- Ge2Te3 (P-31m, no. 162): vdW-DF3-opt2 calculated energy gap 0.00 eV
- calcium metagermanate (R-3m, no. 166): HSE06 formation energy -2.16 eV atom⁻¹; vs measured: CaGeO3 (P-1): formation enthalpy -1280 kJ/mol, or -2.66 eV/atom (298 K, thermochemical tables)
- W2Mo5 (R-3m, no. 166): r2SCAN formation energy -0.01 eV atom⁻¹
- ZrMo7 (P4/mmm, no. 123), (100) slab: r2SCAN surface energy γ 2.75 J/m^2
- InSbS3 (Pnma, no. 62): G0W0 with spin-orbit coupling calculated energy gap 2.15 eV
- ZrTe2O8 (C2/c, no. 15), temperature: 300, carriers: electrons, doping: 19: AMSET in r2SCAN with spin-orbit coupling electron mobility at room temperature (AMSET) 105 cm2/V·s, n-type Seebeck coefficient S (10¹⁹ cm⁻³, 300 K, AMSET) -166 μV/K, maximum n-type power factor at room temperature (AMSET) 3.9 μW/(cm K²)
- TaWB (Cmcm), (130) surface: r2SCAN electron work function 4.14 eV
- Na3Mn2Cl8 (C2/m, no. 12): r2SCAN+U+rVV10 calculated energy gap 0.00 eV
- Sr3CoIrO6 (R-3c, no. 167): r2SCAN (remark: the magnetic order is undecided) max. atomic moment 2.64 μB, saturation magnetic polarisation J_s 0.32 T, energy change from FM to the most stable non-FM ordering -1 meV per magnetic atom; vs measured: ordered moment 3.6 μB (for Co, 4 K, neutron powder diffraction)
- RbSb (P2_12_12_1, no. 19): HSE06 formation energy -0.49 eV atom⁻¹; vs measured: formation enthalpy -100 kJ/mol, or -0.5182 eV/atom (298.15 K, National Bureau of Standards selected value)
- calcium ferrite-type CaAl2O4 (Pnma, no. 62), (110) slab: r2SCAN surface energy γ 1.70 J/m^2
- MgCoZn (Imma): PBEsol largest phonon-limited transport spin polarisation along any direction 0.00 %, magnitude of the mean phonon-limited current spin polarization 0.00 %, ρ_el-ph (T = 300 K, lowest-resistivity direction) 25.24 uOhm cm
- Mg2GeSe4 (Pnma, no. 62): derived from AMSET without the carriers' screening of phonons (r2SCAN's bands fitted to HSE06's, with spin-orbit coupling), and from the phonons' Boltzmann equation (r2SCAN+rVV10) figure of merit zT at room temperature and optimal hole doping, with κ_l from first principles 0.0243
- Ca6Sn2NF (Fm-3m, no. 225), temperature: 600, bands: hse06, carriers: holes, doping: 19: r2SCAN's bands fitted to HSE06's (with spin-orbit coupling) SOC-included HSE06 gap of the input bands 0.51 eV
- GeTa2O6 (C2/c, no. 15): r2SCAN electronic contribution to the dielectric constant from r2SCAN 5.38
- NaCrGe2O6 (C2/c): r2SCAN+U (remark: the magnetic order is undecided) magnetic moment 0.30 μ_B/atom
- Sr5Ir6O18 (Im-3, no. 204): r2SCAN mean atomic volume 13.8 Å3/atom
- Ca2Ir2Si (C2/c, no. 15): the Boltzmann equation for a metal (on r2SCAN's electron-phonon coupling, with PBEsol's spin-orbit correction) electron MFP at room temperature (r²SCAN, incl. SOC correction if any) 14.0 nm, r2SCAN electron-phonon resistivity at room temperature, SOC-corrected where applicable 33.60 uOhm cm, electrical resistivity of a square nanowire 8 nm wide at room temperature (r2SCAN, with any SOC correction) 56.3 uOhm cm, electron transport relaxation time τ_tr at room temperature (Drude model, r2SCAN, incl. any SOC correction) 29.8 fs, resistivity along the most resistive direction divided by that along the least resistive (r²SCAN, any spin-orbit correction included) 6.48, ρ_ph(300 K) along the best-conducting direction (r2SCAN, SOC-corrected where applicable) 15.74 uOhm cm
- columbite magnesium niobate: r2SCAN LTC in the direction of easiest heat flow at room temperature from the phonon Boltzmann equation at the r2SCAN level 8.18 W m⁻¹ K⁻¹, relative increase in r²SCAN κ_lat at room temperature on removing phonon-isotope scattering 0.72 %
- Ho2Sc (R-3m, no. 166): r2SCAN (remark: 4f moments left out) magnetic moment 0.00 μ_B/atom
- zinc-blende MgSe (F-43m): HSE06 calculated minimum vertical gap between the valence and conduction bands 3.62 eV, calculated E_g^SOC 3.49 eV; vs measured: band gap 4.05 eV (zinc blende, 300 K)
- CuAu-ordered GaAlAs2: r2SCAN mean atomic volume 22.8 Å3/atom
- La2YIr (Pnma), wavelength: 633, thickness: 10: PBEsol b* value 6, chroma in the L*a*b* color space 7, solar absorptivity of a planar surface 37 %, light transmittance τ_v of a layer of thickness 10 nm under daylight illumination 29 %, width of the hyperbolic energy window 0.00 eV, difference in reflectivity between polarization directions at a wavelength of 633 nm 2 points
- K2AgNbS4 (Fddd): r2SCAN+rVV10 mean atomic volume 26.9 Å3/atom; vs measured: volume 27.62 Å³/atom (diffraction)
- Ba3AlSb3 (Cmce, no. 64), (001) slab: r2SCAN+rVV10 surface energy γ 0.40 J/m^2
- Ga2GeSe (I-42d): r2SCAN with the gap of HSE06, with independent particles maximum refractive index over all polarization directions at a wavelength of 1550 nm 3.54
- SbAs3Te6 (R3m, no. 160): r2SCAN+rVV10 magnetic moment 0.00 μ_B/atom
- NbTeSe (R3m, no. 160): r2SCAN (remark: the magnetic order is undecided) magnetic moment 0.29 μ_B/atom
- In4SnBi4 (I4/m, no. 87): r2SCAN+rVV10 median-to-maximum ratio of the plasma frequencies along the three principal axes 0.95, solar absorptivity of a planar surface 19 %, light transmittance τ_v of a layer of thickness 200 nm under daylight illumination 0.00 %, plasmonic quality factor −ε_1/ε_2 at 555 nm 1.33, reflectance at 555 nm 80 %, difference in reflectivity between polarization directions at a wavelength of 555 nm 7 points
- Ni3V2O8 (Cmce): r2SCAN+U, with HSE06's ε∞ static relative permittivity 9.3
- galena (PbS) (Fm-3m): HSE06 with spin-orbit coupling calculated energy gap 0.30 eV; vs measured: band gap 0.41 eV (powder, diffuse reflectance)
- MgZn3O4 (Cm, no. 8): Boltzmann equation in r2SCAN proportion of κ_L due to wave-like phonon tunnelling at room temperature (Boltzmann equation, r2SCAN) 0.63 %, lattice thermal conductivity anisotropy ratio κ_max/κ_min at room temperature (BTE, r2SCAN) 1.21, lattice contribution to the thermal conductivity along the least conducting axis at room temperature, calculated by solving the BTE with the r²SCAN functional 26.45 W m⁻¹ K⁻¹, mean ratio of phonon line width to phonon frequency at room temperature (DFT-BTE, r2SCAN) 0.92 %, avg. lattice thermal conductivity (LTC) at room temperature with the r2SCAN meta-GGA 28.39 W m⁻¹ K⁻¹